Calculated properties

Q: What does PBEsol give for Sb substituting for Sn (6-fold site) in Sn3GeSi2N8 in Imm2 (1 in 6)?
A: The lattice parameter a is 5.923 Å, the unit-cell edge length b is 6.183 Å, the unit-cell parameter c is 8.495 Å, the average of the 6 shortest interatomic distances from the doping site is 2.094 Å and the volumetric strain based on volume per atom is 1.034 %.

Q: What does PBE give for the point defect Fe_Ti in BaO6PbTi2 in Imm2, orthorhombic (doped with 25% iron)?
A: The lattice parameter a is 5.783 Å, the unit-cell edge length b is 7.759 Å, the unit-cell parameter c is 5.892 Å, the average of the 4 shortest interatomic distances from the doping site is 1.865 Å and the volumetric strain based on volume per atom is -0.406 %.

Task: estimate the PBE+D3(BJ) result for the point defect Br_Se (site 4 of 4) in SSeSn in Cm, monoclinic (1 out of 8).
Answer: lattice parameter a 24.67 Å, unit-cell edge length b 3.758 Å, unit-cell parameter c 6.526 Å, average of the 3 shortest interatomic distances from the doping site 2.883 Å and volumetric strain based on volume per atom 1.726 %

Task: estimate the PBE result for a (100)-oriented slab of indium monobismuthide (slab thickness of about 12 Å).
Answer: lattice parameter a 4.961 Å, unit-cell edge length b 5.087 Å, average nearest-neighbour interatomic distance 3.226 Å and thickness excluding van der Waals radii 9.946 Å

Q: What does PBE give for HfO8Zr3 in Amm2, orthorhombic?
A: The lattice parameter a is 3.615 Å, the unit-cell edge length b is 7.227 Å and the unit-cell parameter c is 10.54 Å.

Q: What does PBEsol give for the point defect In_Ti in cubic strontium titanium trioxide in Pm-3m, cubic (doped with 25% indium)?
A: The lattice parameter a is 3.966 Å, the average of the 6 shortest interatomic distances from the doping site is 2.086 Å and the volumetric strain based on volume per atom is 5.499 %.

Q: What does r2SCAN give for the point defect Pb_Sn in Bi3Sn3Th2 in R-3m, rhombohedral (1 out of 12)?
A: The lattice parameter a is 6.867 Å, the unit-cell parameter c is 16.84 Å, the average of the 12 shortest interatomic distances from the doping site is 3.461 Å and the volumetric strain based on volume per atom is 0.426 %.

Q: What does PBE give for the point defect In_Rh (site 1 of 2) in IrO8Rh3 in C2/m, monoclinic (1 out of 6)?
A: The lattice parameter a is 9.162 Å, the unit-cell edge length b is 6.329 Å, the unit-cell parameter c is 4.581 Å, the average of the 6 shortest interatomic distances from the doping site is 2.121 Å and the volumetric strain based on volume per atom is 3.207 %.

Task: estimate the PBEsol result for the point defect Nb_Mo in MoTa in Cmmm, orthorhombic (doped with 12.5% niobium).
Answer: lattice parameter a 3.213 Å, unit-cell edge length b 4.620 Å, unit-cell parameter c 4.454 Å, average of the 8 shortest interatomic distances from the doping site 2.800 Å and volumetric strain based on volume per atom 0.985 %

Task: estimate the PBE result for the point defect Ge_Al (next to 3 Ag and 9 Al) in Ag2Al5Co in P-3m1, trigonal (1 out of 20).
Answer: lattice parameter a 2.877 Å, unit-cell parameter c 17.58 Å, average of the 12 shortest interatomic distances from the doping site 2.899 Å and volumetric strain based on volume per atom 0.518 %

Q: What does PBEsol give for As3Mo2P in Cm, monoclinic?
A: The lattice parameter a is 8.906 Å, the unit-cell edge length b is 3.245 Å and the unit-cell parameter c is 7.634 Å.

Q: What does LDA give for Mo3N4W in P3m1, trigonal?
A: The lattice parameter a is 2.818 Å and the unit-cell parameter c is 22.55 Å.

Q: What does PBE give for the point defect C_N (next to 2 Ge) in Ge2LiN6NaSi2 in Cm, monoclinic (doped with 8.33% carbon)?
A: The lattice parameter a is 5.609 Å, the unit-cell edge length b is 9.757 Å, the unit-cell parameter c is 5.029 Å, the average of the 2 shortest interatomic distances from the doping site is 1.875 Å and the volumetric strain based on volume per atom is 1.333 %.

Q: What does LDA give for tetragonal rutile vanadium(IV) oxide?
A: The lattice parameter a is 4.534 Å, the unit-cell parameter c is 2.723 Å, the ρ_calc is 4.921 g/cm^3, the average nearest-neighbour interatomic distance is 1.884 Å and the min. internuclear distance is 1.884 Å.
Measurements on it find a = 4.54 Å (rutile, X-ray diffraction) and a density of 4.67 g/cm³ (rutile).

Task: estimate the r2SCAN result for BST 50/50 in Pmm2, orthorhombic.
Answer: lattice parameter a 3.943 Å, unit-cell edge length b 5.616 Å and unit-cell parameter c 5.629 Å

Task: estimate the rVV10 result for the point defect I_Te in Mo2S2SeTe in P3m1, trigonal (doped with 11.1% iodine).
Answer: lattice parameter a 3.342 Å, unit-cell parameter c 13.08 Å, average of the 3 shortest interatomic distances from the doping site 2.810 Å and volumetric strain based on volume per atom -0.097 %

Task: estimate the PBE result for dicesium oxide in R-3m, rhombohedral.
Answer: lattice parameter a 4.249 Å, ρ_calc 3.944 g/cm^3, average nearest-neighbour interatomic distance 2.884 Å and min. internuclear distance 2.884 Å
In experiments on Cs2O (R-3m), a = 4.256, c = 18.99 Å (diffraction) and the density is 4.6 g/cm³ (anti-CdCl2 type, powder, directly observed, not X-ray density).

Q: What does PBE give for the point defect S_P in In2PSb in R3m, rhombohedral (1 out of 7)?
A: The lattice parameter a is 4.489 Å, the unit-cell parameter c is 21.80 Å, the average of the 4 shortest interatomic distances from the doping site is 2.757 Å and the volumetric strain based on volume per atom is 1.277 %.

Task: estimate the PBE result for the point defect F_O (next to 2 Hf and 1 Sn) in HfO4Sn in Cmmm, orthorhombic (1 out of 16).
Answer: lattice parameter a 6.985 Å, unit-cell edge length b 6.897 Å, unit-cell parameter c 3.252 Å, average of the 3 shortest interatomic distances from the doping site 2.271 Å and volumetric strain based on volume per atom 2.964 %

Q: What does LDA give for InAlPSb in Pm?
A: The lattice parameter a is 7.304 Å, the unit-cell edge length b is 4.213 Å, the unit-cell parameter c is 7.306 Å and the cell angle beta (conventional cell) is 109.6 deg.

Q: What does PBE give for O8Ti3Zr in P1, triclinic (remark: doubtful: the cells may differ in a second way, such as a distortion that only some of them made, so their differences needn't come from the stated change)?
A: The lattice parameter a is 3.883 Å and the average nearest-neighbour interatomic distance is 1.927 Å.

Task: estimate the PBE result for Ga7AlN2P6 in R3m.
Answer: lattice parameter a 3.728 Å and unit-cell parameter c 73.35 Å

Task: estimate the PBEsol result for AlAs2Ga3P2 in Cm, monoclinic.
Answer: lattice parameter a 13.04 Å, unit-cell edge length b 3.929 Å, unit-cell parameter c 6.800 Å, ρ_calc 4.338 g/cm^3, average nearest-neighbour interatomic distance 2.383 Å and cell angle beta (conventional cell) 100.0 deg

Task: estimate the PBEsol result for L12 MnNi3 in Pm-3m, cubic.
Answer: lattice parameter a 3.504 Å, ρ_calc 8.913 g/cm^3, average nearest-neighbour interatomic distance 2.478 Å and min. internuclear distance 2.478 Å
Experiment gives it a = 3.59 Å (L1_2).